Calculated properties

Calculations on ordered Si0.125Ge0.875 (space group P-43m) (under biaxial strain of -2% in the (110) plane) with GFN1-xTB (tight binding) yield a mean atomic volume of 23.5 Å3/atom.

Calculations on ordered W0.75Mo0.25C (space group Amm2) (+1.5% [100] uniaxial strain) with MACE-MPA-0 (machine-learned potential) yield a mean atomic volume of 10.3 Å3/atom.

With DFT-PBEsol, we obtain for Ba2YPaO6 (space group Fm-3m) (under an applied pressure of 5 GPa) a mean atomic volume of 16.1 Å3/atom.

Calculations on Hf2CTe2 (space group I4/mmm) with r2SCAN+D3(BJ) (remark: doubtful) yield a lattice parameter c of 13.19 Å.

Calculations on LiCuH2 (space group R-3m) (relaxed from R-3m) with r2SCAN+D3(BJ) (remark: doubtful: it includes the strain energy of another functional's geometry) yield an energy per atom referenced to the P4/mmm structure of 7.79 meV/atom.

In the lab, GaN (F-43m) shows a C11 of 285 GPa (4.7 K, picosecond acoustics). In the lab, GaN (F-43m) shows a Young's modulus of 293 GPa (film, Berkovich nanoindentation), a C12 of 149 GPa (film, 515 nm, 295 K, surface Brillouin scattering) and a C44 of 157.7 GPa (film, 515 nm, 295 K, surface Brillouin scattering). In the lab, GaN (P63mc) shows a shear modulus of 123 GPa (isotropic average of measured elastic constants). With DFT-r2SCAN, we obtain for zinc-blende GaN a Hill shear modulus of 113.2 GPa, an E_VRH of 285.3 GPa, an elastic constant C11 of 284.8 GPa, an elastic constant C12 of 154.6 GPa and an elastic constant C44 of 164.1 GPa.

Calculations on PbHgS2 (space group I4/mcm) with DFT-r2SCAN yield a ΔH_f of -0.31 eV/atom.

Calculations on 4H-SiC (space group P63mc) (biaxially strained by -4.5% in the (0001) plane, cell otherwise fixed) with PET-OMat-S (machine-learned potential) yield a ΔE vs. the undeformed cell of 86.49 meV/atom and a half-trace of the in-plane stress tensor (compression negative) of -32.16 GPa.

With MACE-MPA-0+D3(BJ) (machine-learned potential), we obtain for ordered Ga0.875Al0.125N (space group Cm) (-1.5% [010] uniaxial strain) a mean atomic volume of 11.2 Å3/atom.

Calculations on Hf2CN (space group R-3m) (under uniaxial strain of +1.5% in the [0001] direction, other dimensions fixed) with SevenNet-l3i5 (machine-learned potential) yield a ΔE vs. the undeformed cell of 3.370 meV/atom and a uniaxial stress σ (positive in tension) of 5.869 GPa.

With DFT (LDA), we obtain for CdPO3 (space group R3) (remark: doubtful) a directional harmonic mean hole mass ⟨1/m_h*⟩⁻¹ of 5.069 m_0.

Calculations on PbGe7 (space group Pmm2) with DFT-PBE yield a bulk modulus B of 49 GPa.

Calculations on AsRuO3 (space group R3m) (+0.8% biaxial strain in the (0001) plane) with DFT-PBEsol yield a density of states N(E) averaged over approximately E_F ± 0.2 eV of 0.607 states/eV per atom, a ΔE vs. the undeformed cell of 1.046 meV/atom and a half-trace of the in-plane stress tensor (compression negative) of 1.629 GPa.

Calculations on ordered W0.5Mo0.5Te2 (space group P21/m) (+3% [010]/[001] shear strain) with PBE+D3(BJ) yield a calculated energy gap of 0.00 eV.

Calculations on KYPdO3 (space group Imm2) with DFT-PBEsol yield a unit-cell parameter a of 3.405 Å, a length of lattice vector b of 3.926 Å, a lattice parameter c of 12.27 Å, a crystal density of 5.718 g cm⁻³ and an avg. NN distance r_NN of 2.104 Å.

Measurements on unstrained BaTiO3 (tetragonal, P4mm) find a smallest direct gap of 3.05 eV (single crystal, 298 K, from k^2 extrapolation, optical absorption edge). Calculations on orthorhombic perovskite BaTiO3 (biaxially strained by -2.4% in the (001) plane, cell otherwise fixed) with PBE0 yield a calculated lowest direct band-gap energy E_dir of 4.367 eV.

Calculations on tetragonal WSi2 (space group I4/mmm) with revPBE yield a lowest optical-branch frequency at the BZ center (negative for an imaginary mode) of 256.0 cm-1.

In the lab, unstrained BaGe (Cmcm) shows a volume of 32.45 Å³/atom (diffraction). With DFT-PBE, we obtain for BaGe (space group Cmcm) (+1% [001] uniaxial strain) a mean atomic volume of 34.1 Å3/atom.

Calculations on MnRhNiSn (space group F-43m) (at 15 GPa) with SevenNet-0 (machine-learned potential) yield a mean atomic volume of 13.8 Å3/atom.

Calculations on ordered WS0.5Se1.5 (space group C2/m) with rev-vdW-DF2 yield a directional harmonic mean hole mass ⟨1/m_h*⟩⁻¹ of 0.883 m_0.

With MACE-MPA-0 (machine-learned potential), we obtain for NbSiO4 (space group I41md) (remark: without LO-TO splitting) a highest phonon wavenumber at q = 0 (without LO–TO splitting) of 779 cm-1.

Calculations on Cd3Mn2Te5 (space group R-3m) (+1.5% [11-20] uniaxial strain) with DFT-PBEsol (remark: not the ground state) yield a lattice parameter c of 50.77 Å, a crystal density of 7.093 g cm⁻³, an avg. NN distance r_NN of 2.877 Å, a smallest first-neighbour distance of cadmium of 2.922 Å, a longest center-to-vertex distance in the Cd coordination polyhedron of 3.104 Å and a mean transverse strain ε_trans of -0.423 %.

With DFT-PBE, we obtain for PbZnSeTe (space group R3m) an electron band mass of 0.46 m_0.

Calculations on ordered Hf0.5Zr0.5O2 (space group Pc) (under biaxial strain of +1.6% in the (001) plane) with DFT-PBEsol yield a directional harmonic mean hole mass ⟨1/m_h*⟩⁻¹ of 1.614 m_0, a ΔE vs. the undeformed cell of 7.292 meV/atom and a half-trace of the in-plane stress tensor (compression negative) of 6.889 GPa.

With DFT-PBE, we obtain for AlInGa2O6 (space group R3) a calculated lowest direct band-gap energy E_dir of 2.520 eV.

With DFT-r2SCAN, we obtain for ZrWMo2Si4 (space group Pmm2) a density of states N(E) averaged over approximately E_F ± 0.2 eV of 0.455 states/eV per atom.

Calculations on TiNbMoN3 (space group Imm2) with PET-OMat-S (machine-learned potential) yield a ΔH_f of -0.98 eV/atom.

With MACE-MPA-0 (machine-learned potential), we obtain for GaAlBAs3 (space group C2221) a ΔH_f of -0.14 eV/atom.

With DFT-PBEsol, we obtain for SrAg4PBi (space group R3m) a density of states N(E) averaged over approximately E_F ± 0.2 eV of 0.195 states/eV per atom.

Calculations on ordered CdS0.875Se0.125 (space group P3m1) (+4.5% [1-100] uniaxial strain) with DFT (LDA) yield a ΔE vs. the undeformed cell of 8.121 meV/atom and a uniaxial stress σ (positive in tension) of 2.452 GPa.

With PBE0@PBE, we obtain for AlB2N3 (space group Fmm2) (at 3 GPa) a calculated energy gap of 4.41 eV.

With revTPSS, we obtain for Ca2CrReO6 (space group Fm-3m) (in the Sr2CrReO6 lattice) (remark: doubtful) a density of states N(E) averaged over approximately E_F ± 0.2 eV of 0.242 states/eV per atom, a DOS spin polarization near E_F of -100 % and a largest on-site spin moment of 2.424 μ_B.